{"formula": "Zn₂SeTe", "sg": "P3m1, No. 156", "xc": "DFT-r2SCAN", "V/N [Å3/atom]": 25}
{"formula": "KCrF3", "sg": "I4/mcm", "lab value": "volume = 14.69 Å³/atom (diffraction)", "xc": "vdW-DF-C09", "V/N [Å3/atom]": 14}
{"formula": "PbZrO3", "sg": "Amm2", "case": "-0.75% uniaxial strain along [010]", "lab value": "unstrained PbZrO3 (Amm2): volume = 14.36 Å³/atom (diffraction)", "xc": "DFT-PBEsol", "V/N [Å3/atom]": 14}
{"formula": "MnFeCo2", "sg": "P4/mmm", "xc": "DFT-PBE", "calculated E_gap [eV]": 0.0}
{"formula": "In₂PAs", "sg": "P4̄m2, No. 115", "case": "+1% axial strain in the [100] direction", "xc": "MACE-MPA-0 (machine-learned potential)", "V/N [Å3/atom]": 28}
{"formula": "L10 PdZn", "case": "-1% axial strain in the [100] direction", "xc": "MACE-MPA-0 (machine-learned potential)", "E_strain [meV/atom]": 0.429, "uniaxial stress (tension positive) [GPa]": -0.999}
{"formula": "2H-WSe₂", "case": "+3% axial strain along [112̄0] at fixed cross-section", "lab value": "unstrained WSe2 (P63/mmc): band gap = 1.16 eV (single crystal, indirect, photocurrent spectroscopy)", "xc": "GW (G0W0 from PBE)", "calculated E_gap [eV]": 1.2}
{"formula": "Fe₃AlO₆", "sg": "R3, No. 146", "xc": "SevenNet-l3i5 (machine-learned potential)", "min. optical phonon freq. at Γ (imag. as negative) [cm⁻¹]": 169.2}